* GeP, 2D sheet, ε_biax = +1% in plane: PBEsol mean electron effective mass 0.26 electron masses
* Pt₃In (space group Pm3̄m, No. 221), in the Pt₃Ag lattice: RPBE (remark: doubtful) density of states within about 0.2 eV of the Fermi level 0.691 states/eV per atom
* Pd₄GeSi (space group P6̄, No. 174): PET-OMAD-S (machine-learned potential) shear modulus (Hill average) 50.58 GPa, Young's modulus (Hill average) 138.5 GPa, elastic constant C11 252.7 GPa, elastic constant C12 160.8 GPa, elastic constant C13 152.3 GPa, elastic constant C33 182.9 GPa
* TaNbTe₄ (space group P6̄m2, No. 187), (0001) biaxial strain, ε∥ = +2%, ε⊥ = 0: rev-vdW-DF2 mean distance to the nearest neighbour 2.820 Å, shortest distance from Ta to its first shell of neighbours 2.819 Å, longest distance from Ta to its first shell of neighbours 2.819 Å
* Na₆ZnGa₂ (space group C2/m, No. 12), in the Na₆ZnSn₂ lattice: RPBE density of states within about 0.2 eV of the Fermi level 0.540 states/eV per atom
* Al₂AsP (space group R3m, No. 160): mBJ hole mass (harmonic mean over directions) 0.345 m_e
* MgZn₂O₃ (space group Cmc2₁, No. 36), Cmc21 ordering, 44% unlike pairs: PBEsol computed smallest direct gap 1.408 eV [experiment: MgZn2O3 (alloy, P63mc): band gap 3.99 eV (film, optical transmission)]
* BaZnVO₄ (space group I4mm, No. 107), at 5 GPa: LDA change in volume -4.704 %
* Mo9PtRuCu (space group P4mm): PBE density of states within about 0.4 eV of the Fermi level 0.861 states/eV per atom
* Nb2W3C2N3 (space group Pm), +2% biaxial strain in the (010) plane: TPSS density of states within about 0.2 eV of the Fermi level 0.165 states/eV per atom
* Cs₂AuInBr₆ (space group I4/mmm, No. 139): optB88-vdW (remark: doubtful: the gap is so narrow that the bands may be inverted) hole mass (harmonic mean over directions) 0.577 m_e
* HgZnF₄ (space group I4₁/amd, No. 141): PET-OMat-S+D3(BJ) (machine-learned potential) volume 12.7 Å³ per atom